Calculated properties

At the DFT-PBE level, rhombohedral CdSnSbBi [R3m] shows an average DOS within approximately ±0.2 eV of the Fermi level of 0.192 states/eV per atom and a Fermi-surface average of v_F of 4.542 10⁵ m/s.
At the DFT-PBEsol level, Cu2SnF6 [P-31m] (remark: doubtful) shows an average DOS within approximately ±0.2 eV of the Fermi level of 0.772 states/eV per atom.
According to DFT-PBEsol, δ-VN has an average DOS within approximately ±0.2 eV of the Fermi level of 0.800 states/eV per atom.
At the DFT (r2SCAN) level, orthorhombic TaSiCSn [Pmm2] (uniaxially strained by -1.5% along [001], zero transverse strain) shows an average DOS within approximately ±0.2 eV of the Fermi level of 0.588 states/eV per atom.
At the DFT-PBE level, trigonal LaAl₂Zn₂ [P3̄m1] shows an average DOS within approximately ±0.2 eV of the Fermi level of 0.756 states/eV per atom, an intraband plasma frequency ω_p (isotropic average) of 4.403 eV, a Drude plasma frequency for light polarized in the basal plane of 4.360 eV, a c-axis Drude plasma frequency of 4.487 eV, a direction-averaged ρλ of 12.58 10⁻¹⁶ Ω m² and an ab-plane ρ × λ of 13.34 10⁻¹⁶ Ω m².
According to WC, orthorhombic W₅Co [Cmmm] has an average DOS within approximately ±0.2 eV of the Fermi level of 0.896 states/eV per atom, a spin polarization near the Fermi level of -18.17 % and a largest local magnetic moment (spin contribution) of 1.276 μ_B.
At the AM05 level, trigonal CrMnP₂ [P3̄m1] shows an average DOS within approximately ±0.2 eV of the Fermi level of 0.635 states/eV per atom, a Fermi-surface average of v_F of 2.773 10⁵ m/s, a spin polarization near the Fermi level of -5.13 % and a largest local magnetic moment (spin contribution) of 1.525 μ_B.
At the DFT-PBE level, tetragonal GeSe₂ [P4₂/mnm] shows an average DOS within approximately ±0.2 eV of the Fermi level of 0.529 states/eV per atom.
According to DFT (LDA), cubic ZnAl [Pm3̄m] has an average DOS within approximately ±0.2 eV of the Fermi level of 0.380 states/eV per atom and a Fermi-surface average of v_F of 17.02 10⁵ m/s.
According to DFT-PBE, hexagonal AuCuIn [P6₃/mmc] has an average DOS within approximately ±0.2 eV of the Fermi level of 0.189 states/eV per atom.
According to DFT (LDA), rhombohedral Cr₃NiO₆ [R3] (keeping the Ti₃NiO₆ lattice) (remark: doubtful) has an average DOS within approximately ±0.2 eV of the Fermi level of 0.924 states/eV per atom and a spin polarization near the Fermi level of 10.28 %.
At the DFT-PBE level, hexagonal TaNbVN₃ [P6̄] (remark: doubtful: the k-mesh, or the interpolation on it, may be too coarse) shows an average DOS within approximately ±0.2 eV of the Fermi level of 0.221 states/eV per atom.
At the DFT-PBE level, trigonal CoAg₂Al [P3m1] shows an average DOS within approximately ±0.2 eV of the Fermi level of 0.633 states/eV per atom, a Fermi-surface average of v_F of 3.964 10⁵ m/s and a spin polarization near the Fermi level of -37.03 %.
According to DFT (LDA), monoclinic HfWN [Cm] has an average DOS within approximately ±0.2 eV of the Fermi level of 0.311 states/eV per atom.
At the DFT (LDA) level, TaAl [R-3m] shows an average DOS within approximately ±0.2 eV of the Fermi level of 0.617 states/eV per atom and a Fermi-surface average of v_F of 5.019 10⁵ m/s.
According to DFT (LDA), tetragonal GePb₅ [I4̄m2] (P = 1 GPa) has an average DOS within approximately ±0.2 eV of the Fermi level of 0.188 states/eV per atom.
According to DFT-PBE, HfCoNiSi2 [I-4m2] (+1.5% uniaxial strain along [001]) has an average DOS within approximately ±0.2 eV of the Fermi level of 0.616 states/eV per atom, a spin polarization near the Fermi level of 8.93 %, a largest local magnetic moment (spin contribution) of 0.459 μ_B, an E_strained − E_unstrained of 1.835 meV/atom and a σ (uniaxial, tension positive) of 2.885 GPa.
At the DFT-PBE level, WP [P63mc] shows an average DOS within approximately ±0.2 eV of the Fermi level of 0.659 states/eV per atom.
According to rev-vdW-DF2, trigonal Pb₂Ga₂Te₅ [P3̄m1] (-3% equibiaxial strain in (112̄0)) has an average DOS within approximately ±0.2 eV of the Fermi level of 0.400 states/eV per atom, an E_strained − E_unstrained of 6.385 meV/atom and an average in-plane stress (σ_xx + σ_yy)/2 (tensile > 0) of -1.336 GPa.
According to LAK, MoTiN2 [P4/mmm] has an average DOS within approximately ±0.2 eV of the Fermi level of 0.566 states/eV per atom and a Fermi-surface average of v_F of 5.536 10⁵ m/s.
At the DFT-PBE level, tetragonal ZrTaPtZn [P4mm] shows an average DOS within approximately ±0.2 eV of the Fermi level of 0.910 states/eV per atom and a Fermi-surface average of v_F of 3.827 10⁵ m/s.
At the DFT (LDA) level, NiAl4 [C2/m] (at 15 GPa) shows an average DOS within approximately ±0.2 eV of the Fermi level of 0.340 states/eV per atom.
At the WC level, trigonal ReRu [P3m1] (-1.5% equibiaxial strain in (0001)) shows an average DOS within approximately ±0.2 eV of the Fermi level of 0.749 states/eV per atom.
According to DFT-PBE, hexagonal NbMoS₄ [P6̄m2] (+3% equibiaxial strain in (0001)) has an average DOS within approximately ±0.2 eV of the Fermi level of 0.464 states/eV per atom.
At the DFT (r2SCAN) level, CdIn2GeO6 [P-6m2] (at 2.5 GPa) shows an average DOS within approximately ±0.2 eV of the Fermi level of 0.073 states/eV per atom.
According to DFT-PBEsol, Au has an average DOS within approximately ±0.2 eV of the Fermi level of 0.284 states/eV per atom, a Fermi-surface average of v_F of 13.35 10⁵ m/s, a G_VRH of 23.87 GPa, a modulus of elasticity (Hill average) of 68.51 GPa, an elastic stiffness constant C11 of 194.2 GPa and an elastic stiffness constant C12 of 167.7 GPa. In experiments on it, the shear modulus is 28 GPa (fcc, polycrystal), the Young's modulus is 80 GPa (fcc, 298 K), the C11 is 201.6 GPa (single crystal, 0 K) and the C12 is 161 GPa (single crystal, 298 K).
At the SCAN level, hexagonal Ti₂GeO₃ [P6̄m2] shows an average DOS within approximately ±0.2 eV of the Fermi level of 0.655 states/eV per atom.
At the DFT-PBEsol level, FeCo [Imma] shows an average DOS within approximately ±0.2 eV of the Fermi level of 0.697 states/eV per atom, a Fermi-surface average of v_F of 3.661 10⁵ m/s, a spin polarization near the Fermi level of -56.91 % and a largest local magnetic moment (spin contribution) of 2.701 μ_B. When FeCo (Pm-3m) is measured, the ordered moment is 2.9 μB (for Fe, ordered alloy, neutron diffraction and magnetometer).
According to PW91, orthorhombic ordered VSn₀.₅Ge₀.₅H [Pmm2] has an average DOS within approximately ±0.2 eV of the Fermi level of 0.511 states/eV per atom.
At the DFT-PBEsol level, trigonal BAlAsSb [P3m1] shows an average DOS within approximately ±0.2 eV of the Fermi level of 0.265 states/eV per atom and a Fermi-surface average of v_F of 5.398 10⁵ m/s.
According to DFT-PBE, cubic AgCu₂Al [F4̄3m] has an average DOS within approximately ±0.2 eV of the Fermi level of 0.265 states/eV per atom and a Fermi-surface average of v_F of 12.37 10⁵ m/s.
According to LDA+SOC, orthorhombic HfTaW₂Si₄ [Pmmm] has an average DOS within approximately ±0.2 eV of the Fermi level of 0.512 states/eV per atom.